With the RPA on the bulk modulus (on r2SCAN's orbitals), we obtain for Zn2SeS (space group P-4m2) a B_0 (RPA) of 71.1 GPa. Calculations on the titanium copper phosphide TiCu₂P (space group I4₁/amd) with DFT (r2SCAN) yield a volume per atom of 12.7 Å^3/atom. With DFT (r2SCAN), we obtain for the manganese protactinium oxide Mn₃PaO₆ (space group P1) (remark: the magnetic order is undecided) a largest atom-resolved magnetic moment of 4.14 μB and a μ_0M of 0.57 T. With DFT (r2SCAN), we obtain for SrSeO₃ (space group P2₁/m) a calculated electronic band gap of 4.23 eV. With r2SCAN+rVV10, we obtain for a (102)-oriented surface of copper cadmium indium selenide CuCd₂InSe₄ (space group I-42m) a surface energy γ of 0.53 J m-2. With r2SCAN+U+rVV10, we obtain for Ba2SrY2Cu2PtO10 (space group C2/m) a modulus of rigidity of 56 GPa and a Young's modulus (Y) of 146 GPa. With DFT (r2SCAN), we obtain for the copper rhodium oxide CuRh₂O₄ (space group I4₁/amd) a formation energy from the elements of -0.85 eV/atom. Calculations on Li₂Fe₅Si₅O₁₆ (space group P1) with derived from the RPA on the spins' coupling (on r2SCAN+U's orbitals) yield an energy gain of the best antiparallel spin arrangement over parallel alignment in the random phase approximation of 14 meV per magnetic atom. With derived from the RPA on the spins' coupling (on r2SCAN+U's orbitals), we obtain for the lithium chromium oxide Li₃CrO₄ (space group P2₁2₁2₁) (remark: too small to rank the orders) an energy gain of the best antiparallel spin arrangement over parallel alignment in the random phase approximation of 2 meV per magnetic atom. With r2SCAN+rVV10, we obtain for a (0001)-oriented surface of barium magnesium hydride Ba₂MgH₆ (space group P-3m1) a surface energy γ of 0.50 J m-2. With DFT (r2SCAN), we obtain for Cu₂HgGeSe₂S₂ (space group C2) (remark: the crystal is unstable) a reaction energy for release of solid selenium of 0.14 eV per Se atom. With r2SCAN+rVV10, we obtain for a (010)-oriented surface of SiTe₂ (space group Ibam) a surface energy γ of 0.16 J m-2. With DFT (r2SCAN), we obtain for La3AlO6 (space group Cmc21) a B_0 of 125 GPa. With r2SCAN+rVV10, we obtain for Nb5Se8 (space group C2/m) a volume per atom of 20.8 Å^3/atom. Calculations on C15 LaIr₂ with DFT (r2SCAN) yield a calculated electronic band gap of 0.00 eV. As measured, LaIr2 (Fd-3m) has a band gap of 0 eV (a metal, no gap). Calculations on the zinc tungsten oxide ZnWO₄ (space group P2/c) with DFT (r2SCAN) yield a volume per atom of 11.0 Å^3/atom. When ZnWO4 (P2/c) is measured, the volume is 11.03 Å³/atom (diffraction).